BEEF-vdW run on Ti2N (P-3m1) finished: density of states within about 0.2 eV of the Fermi level = 1.070 states/eV per atom, mean Fermi velocity = 2.056 10⁵ m/s, Drude plasma energy (mean over directions) = 3.825 eV, Drude plasma energy (in the basal plane) = 3.662 eV, Drude plasma energy (along c) = 4.133 eV, resistivity times mean free path, ρλ (mean over directions) = 8.206 10⁻¹⁶ Ω m²
M06-SX run on tetragonal Al₃NAs₂ (I4̄m2, #119), +1.5% strain along the [110] axis, no transverse cell relaxation finished: calculated band gap = 1.20 eV
HSE06 run on BaCaZnCd (F-43m), on the lattice of BaCaZnIn finished: calculated band gap = 0.00 eV
PBEsol run on monoclinic LuInO₃ (P2₁/m, #11) finished: volume = 15.2 Å³ per atom
MACE-MPA-0 (machine-learned potential) run on Ta3WCo2 (Fmm2), +1.5% biaxial strain in the (001) plane (remark: without LO-TO splitting) finished: top optical phonon = 210 cm⁻¹
r2SCAN run on wolframite indium tantalate (P2/c, #13), (001) biaxial strain, ε = -0.5% finished: lowest optical phonon at the zone centre (negative if imaginary) = 108.9 cm⁻¹
PBEsol run on CoCu5 (Cmmm) finished: longitudinal speed of sound in a polycrystal = 5.267 km/s, transverse speed of sound in a polycrystal = 2.605 km/s, elastic Debye temperature = 389.5 K
PET-OMAD-S (machine-learned potential) run on Ca6PtAg (Amm2), +2.25% uniaxial strain along [010] finished: energy relative to the unstrained cell = 1.220 meV/atom, uniaxial stress, positive in tension = 0.567 GPa
rVV10 run on Hf3SnSe6Te2 (P2/m) finished: energy of formation = -0.91 eV per atom
HSE06 run on orthorhombic K₃NbO₄ (Imm2, #44) finished: calculated smallest direct gap = 4.243 eV
r2SCAN run on monoclinic CsRbIn₂O₂ (Cm, #8) finished: energy of formation = -1.24 eV per atom
r2SCAN run on Ti3N2 (R3m), on the lattice of Hf3N2 (remark: doubtful: two programs disagree under PBEsol) finished: Drude plasma energy (in the basal plane) = 2.344 eV, Drude plasma energy (along c) = 2.344 eV, resistivity times mean free path, ρλ (in the basal plane) = 20.51 10⁻¹⁶ Ω m², resistivity times mean free path, ρλ (along c) = 17.91 10⁻¹⁶ Ω m²
LDA run on 1T-PdSe2 (P-3m1), at 20 GPa finished: volume = 16.1 Å³ per atom [measured: PdSe2 (Pbca) at ambient pressure: volume 21.20 Å³/atom (diffraction)]
r2SCANh run on cubic GaNbO₄ (gallium niobate) (F4̄3m, #216), ε_[110] = +1.5%, uniaxial finished: calculated band gap = 6.40 eV
r2SCAN+D3(BJ) run on trigonal Hf₂SSe₂Te (P3m1, #156), ε_[112̄0] = -0.75%, uniaxial finished: lattice constant a = 3.765 Å, lattice constant c = 12.61 Å, density = 7.268 g/cm³, mean distance to the nearest neighbour = 2.656 Å, shortest distance from Se to its first shell of neighbours = 2.641 Å, longest distance from Se to its first shell of neighbours = 2.689 Å
HSE06 run on orthorhombic ScAgSiSn (Pmmm, #47) (remark: without LO-TO splitting) finished: top optical phonon = 267 cm⁻¹
WC run on cubic Hf₃TiN (Pm3̄m, #221) (remark: doubtful: it includes the strain energy of another functional's geometry) finished: energy of formation = -0.77 eV per atom
LAK run on tetragonal Ti₂Ag (I4/mmm, #139), ε_[001] = -1%, uniaxial finished: density of states within about 0.2 eV of the Fermi level = 0.554 states/eV per atom, mean Fermi velocity = 3.884 10⁵ m/s
LDA run on tetragonal Lu₂SbTe (P4/mmm, #123) finished: calculated band gap = 0.00 eV
HSE06+D3(BJ) run on rhombohedral HfSnPtSe₆ (R3, #146), external pressure of 4.5 GPa finished: lowest optical phonon at the zone centre (negative if imaginary) = 17.11 cm⁻¹
PBEsol run on orthorhombic Zr₂WSi₆ (C222, #21) finished: volume = 15.1 Å³ per atom
r2SCAN run on monoclinic AlIn₃SbAs₃ (Pm, #6) (remark: doubtful: the gap is so narrow that the bands may be crossed or inverted) finished: calculated band gap = 0.04 eV
PET-OMat-S (machine-learned potential) run on Si10GeC (Cm) finished: bulk modulus = 90 GPa
vdW-DF run on zinc-blende MgSe (F-43m), +1.5% biaxial strain in the (001) plane finished: calculated band gap = 2.58 eV [measured: unstrained MgSe (zinc blende, F-43m): band gap 4.05 eV (300 K)]
PET-OMAD-S (machine-learned potential) run on tetragonal ZrAuAl₂ (P4/mmm, #123) finished: volume = 17.1 Å³ per atom
PBEsol run on trigonal Cs₂LiInF₆ (P3̄m1, #164), +1.5% [112̄0]/[0001] shear strain finished: energy relative to the unstrained cell = 0.047 meV/atom, shear stress = 0.056 GPa
PBEsol run on Fr6Se2IBr (P-6m2), +1% biaxial strain in the (0001) plane finished: energy relative to the unstrained cell = 0.436 meV/atom, mean in-plane stress, positive in tension = 0.126 GPa
PBEsol run on Mg3GeSe4 (I-42m), on the lattice of Mg3SnSe4 finished: static permittivity = 10.3
HSE06 run on monoclinic KNa₅O₂S (Cm, #8) finished: calculated band gap = 2.27 eV
optB88-vdW run on tetragonal Nb₂Pt (I4/mcm, #140) finished: volume = 17.9 Å³ per atom
r2SCAN+D3(BJ) run on trigonal WSTe (P3̄m1, #164), (0001) biaxial strain, ε = +1.6% finished: energy relative to the unstrained cell = 7.228 meV/atom, mean in-plane stress, positive in tension = 3.349 GPa
PBEsol+DMFT run on monoclinic WMo₂S₂Se₄ (Cm, #8) finished: calculated band gap = 0.94 eV